Computed values

VLuO4 (C2/m); DFT-HSE06; calculated band gap 4.8 eV; vs measured: VLuO4 (I41/amd): band gap = 3.87 eV (luminescence excitation spectra)
ZrMn2S6 (P-3m1); r²SCAN+rVV10; shear modulus 27 GPa; Young's modulus 65 GPa
(130)-oriented Ti2HfN4 surface (Cmcm); DFT-r2SCAN; work function 4.3 eV
Sc3As2Te (I4/mmm); DFT-r2SCAN; volume 22 Å³/atom
Ru2Y7Te2 (Imm2); DFT-r2SCAN; bulk modulus 65 GPa
Rh3Ti4 (I4/mmm); DFT-r2SCAN; bulk modulus 187 GPa
Ge3SiTe4 (Pmn21); DFT-HSE06; calculated least direct gap 0.50 eV; calculated band gap with spin-orbit coupling 0.39 eV
(0001)-oriented La5Si3 surface (P6_3/mcm); DFT (LDA); work function 2.6 eV